trigonal lanthanum fluoride (space group P-3m1), under 12 GPa pressure
functional: PBEsol
lattice parameter a: 3.953 Å
lattice constant c: 4.458 Å
density: 5.393 g/cm3
mean NN distance: 2.303 Å
La-site bond length averaged over the 8 nearest neighbours: 2.341 Å
experimental value: LaF3 (P-3c1) at ambient pressure: density = 5.941 g/cm³ (single crystal)

Hf3Se8Ti, 2D sheet
functional: PBE
lattice parameter a: 7.471 Å
mean NN distance: 2.638 Å
distance between the outermost atomic planes: 3.196 Å
shortest Hf nearest-neighbour distance: 2.684 Å
maximum first-shell Hf–neighbour separation r_max: 2.684 Å

orthorhombic CuInO4Sn (space group Pmc2_1)
functional: r2SCAN
lattice parameter a: 3.188 Å
unit-cell parameter b: 9.771 Å
lattice constant c: 5.395 Å
density: 7.134 g/cm3
mean NN distance: 2.106 Å
shortest Cu nearest-neighbour distance: 2.183 Å

tetragonal HfS8Zr3 (space group P4/mmm), under 5 GPa pressure
functional: PBEsol
lattice parameter a: 4.310 Å
lattice constant c: 12.19 Å
density: 5.198 g/cm3
mean NN distance: 2.635 Å
S-site bond length averaged over the 4 nearest neighbours: 2.639 Å

monoclinic CdHg3Te4 (space group Cm)
functional: PBEsol
lattice parameter a: 17.08 Å
unit-cell parameter b: 4.607 Å
lattice constant c: 7.973 Å
density: 7.329 g/cm3
mean NN distance: 2.821 Å
conventional unit cell angle β: 117.8 deg

rhombohedral N5Ti3Zr2 (space group R-3m), (0001) in-plane biaxial strain of +1%
functional: PBE
lattice parameter a: 3.145 Å
lattice constant c: 37.67 Å
density: 6.114 g/cm3
mean NN distance: 2.189 Å
shortest Ti nearest-neighbour distance: 2.162 Å
maximum first-shell Ti–neighbour separation r_max: 2.182 Å

orthorhombic NbSi6Ta2 (space group C222), under uniaxial strain of -1.2% in the [010] direction
functional: PBEsol
lattice parameter a: 4.779 Å
unit-cell parameter b: 8.164 Å
lattice constant c: 6.576 Å
density: 8.067 g/cm3
mean NN distance: 2.568 Å
shortest Ta nearest-neighbour distance: 2.599 Å

GdFeO3-type cesium europium bromide
functional: PBE+U
lattice parameter a: 8.518 Å
unit-cell parameter b: 11.90 Å
lattice constant c: 8.313 Å
experimental value: a = 8.303, b = 11.785, c = 8.242 Å (299 K, diffraction, on the paper's own axes)

Sc3In2N5 (space group I4/mmm), -1% biaxial strain in the (001) plane
functional: PBEsol
lattice parameter a: 3.181 Å
lattice constant c: 22.97 Å
density: 6.209 g/cm3
mean NN distance: 2.230 Å
shortest Sc nearest-neighbour distance: 2.197 Å
maximum first-shell Sc–neighbour separation r_max: 2.313 Å

trigonal CCrTaV (space group P-3m1), under 3 GPa pressure
functional: LDA
lattice parameter a: 2.929 Å
lattice constant c: 12.51 Å
density: 10.57 g/cm3
mean NN distance: 2.184 Å
shortest Ta nearest-neighbour distance: 2.149 Å
maximum first-shell Ta–neighbour separation r_max: 2.149 Å

delafossite CoO2Pd, (0001) in-plane biaxial strain of -1%
functional: LDA
lattice parameter a: 2.759 Å
lattice constant c: 17.59 Å
density: 8.477 g/cm3
mean NN distance: 1.888 Å
shortest Co nearest-neighbour distance: 1.861 Å
maximum first-shell Co–neighbour separation r_max: 1.861 Å
experimental value: unstrained CoO2Pd (delafossite, R-3m): a = 2.83, c = 17.743 Å

Al2Se3 (space group R3), +0.75% biaxial strain in the (0001) plane
functional: r2SCAN
lattice parameter a: 6.754 Å
lattice constant c: 19.21 Å
density: 3.819 g/cm3
mean NN distance: 2.352 Å
shortest Se nearest-neighbour distance: 2.283 Å
maximum first-shell Se–neighbour separation r_max: 2.724 Å
experimental value: unstrained Al2Se3 (α): density = 3.91 g/cm³

TiNbGe2Si2 (space group F222), -2% uniaxial strain along [010]
functional: PBEsol
lattice parameter a: 4.896 Å
unit-cell parameter b: 8.261 Å
lattice constant c: 8.689 Å
density: 6.468 g/cm3
mean NN distance: 2.575 Å
shortest Ge nearest-neighbour distance: 2.562 Å

molybdenum ditelluride, 2D sheet
functional: PBEsol
lattice parameter a: 3.483 Å
mean NN distance: 2.700 Å
distance between the outermost atomic planes: 3.605 Å
shortest Te nearest-neighbour distance: 2.700 Å
maximum first-shell Te–neighbour separation r_max: 2.700 Å

orthorhombic lead zirconate (space group Amm2)
functional: r2SCAN
lattice parameter a: 4.138 Å
unit-cell parameter b: 5.895 Å
lattice constant c: 6.022 Å
density: 7.832 g/cm3
mean NN distance: 2.101 Å
shortest Zr nearest-neighbour distance: 2.020 Å
experimental value: a = 4.134, b = 5.89, c = 5.897 Å (diffraction, on the paper's own axes); PbZrO3 (Pbam): density = 8.3 g/cm³

orthorhombic Ge2SiSn (space group Pmm2), (010) in-plane biaxial strain of -3%
functional: r2SCAN
lattice parameter a: 4.001 Å
unit-cell parameter b: 4.214 Å
lattice constant c: 17.01 Å
density: 5.074 g/cm3
mean NN distance: 2.464 Å
shortest Sn nearest-neighbour distance: 2.530 Å